Simulation summary

| formula | space group | system | functional | remark | result | measured |
|---|---|---|---|---|---|---|
| TiMoSi2C4 | P3m1, #156 | at 8 GPa | PET-OMat-S (machine-learned potential) | - | volume per atom 11.4 Å^3/atom | - |
| In3AlP2Sb2 | Pmm2 | - | r2SCAN+SOC | - | ΔE_f -0.30 eV per atom | - |
| NaPbIrH6 | F-43m, #216 | - | PBEsol | - | volume per atom 11.1 Å^3/atom | - |
| CaCu2P4 | I4/mmm, #139 | - | r2SCAN | - | ΔE_f -0.38 eV per atom | - |
| TiIrAgGa | F-43m, #216 | - | r2SCAN | - | DOS near E_F (about ±0.2 eV) 0.799 states/eV per atom; Fermi-surface average of v_F 3.049 10⁵ m/s; isotropically averaged Drude plasma energy 3.907 eV; ⟨ρλ⟩ (orientational average) 11.15 10⁻¹⁶ Ω m² | - |
| Mg5OSe4 | I-4m2, #119 | - | r2SCAN+D3(BJ) | - | calculated band gap 3.33 eV | - |
| MgCd3Se3S | R3m, #160 | - | WC | - | hole effective mass m_h* harmonically averaged over directions 0.281 m_e; highest phonon frequency at q = 0 for the cell used in the calculation 326.3 1/cm | - |
| Bi2Sb4As3Se3 | P-1, #2 | - | MACE-MPA-0 (machine-learned potential) | - | volume per atom 27.3 Å^3/atom | - |
| Mg2Pd3Sb | P-3m1 | - | HSE06 | - | DOS near E_F (about ±0.2 eV) 0.292 states/eV per atom | - |
| zinc metasilicate ilmenite | - | at 10 GPa | PBEsol | - | lowest ω_opt(Γ) (< 0 if imaginary) 159.2 1/cm; one-third of the trace of the high-frequency dielectric tensor 3.784; static refractive index n(0) averaged over directions 1.945; linear birefringence (e-ray index minus o-ray index) 0.018 | ZnSiO3 (amorphous) at ambient pressure: refractive index 1.65 (at 589 nm) |
| HfRhPdZn | I-4m2, #119 | - | HSE06 | - | lowest ω_opt(Γ) (< 0 if imaginary) 128.5 1/cm | - |
| MgPd2Ga | P4/mmm, #123 | - | PBEsol | - | lowest ω_opt(Γ) (< 0 if imaginary) 116.3 1/cm | - |
| Mg3Hf2 | R-3m | - | SevenNet-l3i5 (machine-learned potential) | - | elastic constant C44 16.64 GPa; VRH Poisson's ratio 0.336; longitudinal wave velocity of the polycrystalline aggregate 3.356 km/s; aggregate shear-wave velocity V_S 1.669 km/s; Debye temperature from elastic wave velocities 195.7 K | - |
| Sc2IrCo | Fm-3m | - | LDA | - | calculated band gap 0.00 eV | - |
| TaPd5 | Cmmm, #65 | - | r2SCAN | - | maximum first-shell bond length around tantalum 2.798 angstrom | - |
| Sc2Au2CuAg | I4/mmm | - | HISS | - | calculated band gap 0.00 eV | - |
| MgCdZn2O4 | P-42m, #111 | - | PET-MAD-S 1.6+D3(BJ) (machine-learned potential) | - | volume per atom 12.7 Å^3/atom | - |
| Ta2ZnAl | I4/mmm | - | LDA | without LO-TO splitting | highest optical phonon frequency at Γ 329 1/cm | - |
| VTiSiC3 | P3m1, #156 | +1.2% shear strain between [11-20] and [1-100] | vdW-DF3-opt1 | - | calculated band gap 0.00 eV | - |
| Ga2AlN2As | P3m1, #156 | - | PET-MAD-S 1.6 (machine-learned potential) | - | B_0 127 GPa | - |
| Cd2Al2S2Se3 | P-3m1 | - | PET-MAD-S 1.6+D3(BJ) (machine-learned potential) | - | B_0 44 GPa | - |
| CaBi2HfO6 | R3, #146 | - | MACE-MPA-0 (machine-learned potential) | without LO-TO splitting | highest optical phonon frequency at Γ 616 1/cm | - |
| CaYPt2Cd | C2 | - | HSE06 | - | DOS near E_F (about ±0.4 eV) 0.371 states/eV per atom; E_mix (ref. Ca2Pt2Cd and Y2Pt2Cd, both Immm) 2.632 meV per atom | - |
| Ba4NiPt | P2/m, #10 | - | AM05 | - | DOS near E_F (about ±0.4 eV) 0.657 states/eV per atom | - |
| powellite (calcium molybdate) | - | - | DSH | - | calculated band gap 6.17 eV | band gap 3.79 eV (tetragonal scheelite, powder, UV-vis diffuse reflectance) |
| ScSbO4 | P21/c | - | LDA | - | volume per atom 11.4 Å^3/atom | - |
| Cd3Mg2S5 | R3m | - | r2SCAN | - | volume per atom 24.3 Å^3/atom | - |
| BaAuGaGe2 | I-4m2, #119 | - | HSE06 | - | calculated band gap 0.00 eV | - |
| PbGe2Si5 | I-42m, #121 | - | vdW-DF-C09 | without LO-TO splitting | highest optical phonon frequency at Γ 484 1/cm | - |
| MoV | Pm-3m | - | HSE06 | without LO-TO splitting | highest optical phonon frequency at Γ 308 1/cm | - |
| Ru2CuAl3 | P3m1, #156 | - | LDA | - | calculated band gap 0.00 eV | - |
| In2GaF5 | I4mm | +2% uniaxial strain along [110] | rVV10 | - | energy difference ΔE with respect to the unstrained lattice 0.179 meV per atom; uniaxial stress (tension positive) 0.144 GPa | - |